DFT results

| compound | symmetry | system | method | remark | result | experimental value |
|---|---|---|---|---|---|---|
| cubic ordered Al0.25Ga0.75P | P-43m | - | GW (G0W0 from PBE) | - | calculated E_g 2.08 eV | - |
| CaLi2 | - | (10-10) film, about 11 Å thick, with Ba for the outermost Ca | PBEsol | - | average nearest-neighbour interatomic distance 3.139 Å; thickness between the outermost atoms 9.596 Å; nearest-neighbour distance from a substitution site to the rest of the slab 3.587 Å | - |
| hexagonal intermetallic LuThAl6 | P-6m2 | neutral interstitial carbon atom, 24-atom supercell | r2SCAN | - | near-Fermi-level density of states (DOS, window half-width ≈ 0.4 eV) 0.388 states/eV per atom | - |
| rhombohedral cadmium aluminum chromium sulfide (Cd2Al3CrS8) | R-3m | - | WC | doubtful: it includes the strain energy of another functional's geometry | formation energy per atom -0.98 eV atom⁻¹ | - |
| SnGeSi2O8 | Pm | - | PBEsol | - | volume 9.3 Å^3/atom | - |
| MnTe2 | - | (001) film, about 8 Å thick, with Cr for the outermost Mn | LDA | - | total magnetic moment per atom 0.81 μB per atom | - |
| rhombohedral ordered Ga0.8Al0.2P(11-20) surface | R3m | thickness t = 3.8 Å | PET-OMat-S (machine-learned potential) | - | surface formation energy 0.61 J/m2 | - |
| rhombohedral ordered GeS1.75Se0.25 | R3m | neutral sulfur vacancy (site 2 of 3), 24-atom supercell | PBEsol | - | mean outward displacement of first-shell atoms from the defect site 0.085 Å; displacement d_max of the most displaced host atom 0.392 Å | - |
| vacancy-ordered double perovskite Cs2SnCl6 | - | - | rSCAN | - | formation energy per atom -1.77 eV atom⁻¹ | - |
| Si | - | - | Tersoff (force field) | - | volume 20.0 Å^3/atom | volume 20.02 Å³/atom (diffraction) |
| TiWCN | P3m1 | Zr substituting for Ti, 25% Zr | PBE | doubtful | net magnetic moment of the simulation cell (spin only) 2.592 μB | - |
| monoclinic zirconium molybdenum carbide (Zr3MoC4) | C2/m | - | PET-OMat-S (machine-learned potential) | - | compression modulus 241 GPa | - |
| monoclinic ordered Ga0.75Al0.25N | Cm | - | HSE06@PBE | - | calculated E_g 3.49 eV | Ga0.75Al0.25N (alloy, amorphous): optical gap 4.1 eV (film, from transmission cutoff near 300 nm, UV-visible transmission) |
| chalcopyrite AgAlS2 | - | - | PBEsol | - | formation energy per atom -0.76 eV atom⁻¹ | - |
| CrO3 | Ama2 | Nb substituting for Cr, 1 in 8 | vdW-DF2 | - | calculated largest energy gap near the Fermi level 1.082 eV; calculated HOMO-LUMO gap 0.823 eV | undoped CrO3 (Ama2): optical gap 2.0 eV (crystalline) |
| pyrite-type PdSe2(010) surface | - | thickness t = 9.4 Å | PET-OMat-S (machine-learned potential) | - | surface formation energy 0.20 J/m2 | - |
| rhombohedral intermetallic ScAl | R-3m | iron replacing aluminum, biaxial ε_∥ = +4.5% on (111), doping level 1/16 | r2SCAN | - | near-Fermi-level density of states (DOS, window half-width ≈ 0.4 eV) 0.525 states/eV per atom; spin polarisation of the electronic states near the Fermi level 1.66 %; net magnetic moment of the simulation cell (spin only) 1.431 μB; largest local magnetic moment (spin contribution) 2.688 μB | - |
| orthorhombic Zr6CN5(010) surface | Cmmm | thickness t = 13.7 Å | PBEsol | - | average nearest-neighbour interatomic distance 2.235 Å; film thickness t from the outermost nuclear positions 11.50 Å; minimum nearest-neighbour distance 2.128 Å | - |
| α-PbO2-type SnO2 | Pbcn | (001) surface, 5.2 Å film | HSE06@PBE | - | EA 6.20 eV | SnO2 (P42/mnm): electron affinity 4.8 eV |
| rock-salt ZrN | Fm-3m | boron replacing nitrogen, 6.25% B substitution | PW91 | - | near-Fermi-level density of states (DOS, window half-width ≈ 0.4 eV) 0.318 states/eV per atom | - |
| cubic ordered PbTe0.25S0.75 | Pm-3m | - | revTPSS | doubtful: the cell and its end members may not have kept one structure | mixing energy relative to PbTe and PbS in the Fm-3m structure 73.27 meV per atom | - |
| orthorhombic SiTeS | I2_12_12_1 | - | PBE | - | compression modulus 18 GPa | - |
| hexagonal ordered InTe0.5Se0.5 | P6_3mc | - | MACE-MPA-0+D3(BJ) (machine-learned potential) | - | volume 32.7 Å^3/atom | - |
| cubic intermetallic MoRu(110) surface | Pm-3m | thickness t = 6.6 Å | r²SCAN+D3(BJ)-ATM | - | near-Fermi-level density of states (DOS, window half-width ≈ 0.2 eV) 1.075 states/eV per atom; spin polarisation of the electronic states near the Fermi level 23.77 %; largest local magnetic moment (spin contribution) 0.739 μB | - |